Computed values

- YZnAl (Imm2): N12 V/N 20.1 Å3/atom
- rhombohedral GePb6C6Sn (R3m, rhombohedral): DFT (PBEsol) V/N 19.6 Å3/atom
- InGa4AlN6 (Pmm2): hybrid DFT (HSE06) V/N 11.8 Å3/atom
- tetragonal Pb3NiSr (I4mm, tetragonal): DFT (r2SCAN) V/N 27.3 Å3/atom
- K2AgBr7 (I4/mmm): LAK V/N 36.5 Å3/atom
- tetragonal Zn2BeMg2Te5 (I-4m2, tetragonal), -1.6% axial strain in the [110] direction: DFT (r2SCAN) V/N 29.1 Å3/atom
- orthorhombic Cu3MoS4 (Ima2, orthorhombic): SevenNet-0 (machine-learned potential) (remark: doubtful: it relaxed to a cell whose proportions differ from the given one's by over 8%) V/N 19.4 Å3/atom
- NaCl-type CdTe, (111) biaxial strain, ε = -0.75%: hybrid DFT (HSE06) V/N 27.8 Å3/atom [measured: unstrained CdTe (F-43m): volume = 34.01 Å³/atom (diffraction)]
- trigonal AlB5N6 (P3m1, trigonal), (10-10) biaxial strain, ε = -2.4%: DFT (PBEsol) V/N 6.3 Å3/atom
- tetragonal MnS (P42/mnm, tetragonal), at 2.5 gigapascals: DFT (PBEsol) V/N 18.9 Å3/atom [measured: MnS (F-43m) at ambient pressure: volume = 21.95 Å³/atom (diffraction)]
- trigonal AlInB2N4 (P3m1, trigonal): DFT (PBEsol) V/N 9.2 Å3/atom
- tetragonal AlInB2P4 (I-42m, tetragonal): B1WC V/N 16.4 Å3/atom
- orthorhombic ordered Ta0.5Nb0.5 (Pmm2, orthorhombic): PET-OMat-S (machine-learned potential) V/N 18.3 Å3/atom
- rhombohedral SiSb3 (R-3m, rhombohedral): DFT (r2SCAN) V/N 28.7 Å3/atom
- In5BAlP7 (R3m): DFT (PBEsol) V/N 22.7 Å3/atom
- ZrTaRu2 (P4/mmm), +2.4% uniaxial strain along [100]: DFT (PBEsol) V/N 16.2 Å3/atom
- Ca2CdPBi (Cmc21), -2.25% uniaxial strain along [100]: DFT (PBEsol) V/N 25.9 Å3/atom
- cubic HgPbCs2Cl6 (Fm-3m, cubic), -3.6% axial strain in the [111] direction: PET-MAD-S 1.6+D3(BJ) (machine-learned potential) V/N 32.2 Å3/atom
- rhombohedral NiTi3S6 (R-3, rhombohedral), (0001) biaxial strain, ε = +1.6%: GFN1-xTB (tight binding) (remark: doubtful: it relaxed to a cell whose proportions differ from the given one's by over 8%) V/N 17.4 Å3/atom [measured: unstrained NiTi3S6 (R-3): volume = 16.95 Å³/atom (diffraction)]
- L10 PtCo (P4/mmm, tetragonal), +0.5% axial strain in the [001] direction: EAM (force field) V/N 12.9 Å3/atom [measured: unstrained PtCo (P4/mmm): volume = 13.34 Å³/atom (diffraction)]
- tetragonal Ir4LaCaAs4 (P4/mmm, tetragonal), (001) biaxial strain, ε = +4.5%: DFT (r2SCAN) V/N 19.9 Å3/atom
- rhombohedral Ta5TiGe3 (R3, rhombohedral), (0001) biaxial strain, ε = +0.8%: DFT (r2SCAN) V/N 18.1 Å3/atom
- Sr3BiO6 (R-3), -0.5% uniaxial strain along [0001]: MACE-MPA-0 (machine-learned potential) V/N 17.2 Å3/atom
- orthorhombic Re3TaTi (Fmm2, orthorhombic): DFT (r2SCAN) V/N 15.5 Å3/atom